crystal  space group  system  method  average volume per atom [A^3/atom]  measured
In3PSb2  I4/mmm  +1.6% uniaxial strain along [001]  PET-OMAD-S (machine-learned potential)  25.4  -
Hg2LaMg  Fm-3m  +1% uniaxial strain along [110]  GGA-PBE  25.9  -
GaB5N3P3  Amm2  -  PET-OMat-S+D3(BJ) (machine-learned potential)  12.7  -
Zn3MgS3Te  P3m1  +1.5% uniaxial strain along [11-20]  GGA-PBEsol  22.2  -
β-cesium chloride  -  at 6 GPa  PET-OMat-S (machine-learned potential)  34.4  CsCl (Fm-3m) at ambient pressure: volume = 43.24 Å³/atom (diffraction)
SnGeN2  P21/c  -  SevenNet-0 (machine-learned potential)  16.7  -
Si2As3PO14  P1  -2% biaxial strain in the (001) plane  GGA-PBEsol  10.1  -
rock-salt niobium nitride  -  -  GGA-PBEsol  10.4  volume = 10.47 Å³/atom (diffraction)
Cr2AgK3O8  P-3m1  -  PET-MAD-S 1.6 (machine-learned potential)  15.8  -
AlScY2O6  P-6m2  at 6 GPa  SevenNet-l3i5 (machine-learned potential)  12.6  -
PbCa2BaO  P4/mmm  -0.5% biaxial strain in the (100) plane  GGA-PBE  27.2  -
cesium hexachlorogermanate (Cs2GeCl6)  Fm-3m  -2.25% biaxial strain in the (001) plane  PET-MAD-S 1.6 (machine-learned potential)  29.8  unstrained Cs2GeCl6 (Fm-3m): volume = 29.56 Å³/atom (diffraction)
AuI  P63mc  -  r²SCAN  34.4  AuI (P42/ncm): volume = 32.48 Å³/atom (diffraction)
delta-tungsten mononitride  -  -  SevenNet-0 (machine-learned potential)  10.4  volume = 10.23 Å³/atom (diffraction)
Co4YB  P6/mmm  no spin  WC  11.7  Co4YB (P6/mmm): volume = 12.54 Å³/atom (diffraction)
GaNi2  P63/mmc  -  GGA-PBEsol  11.5  -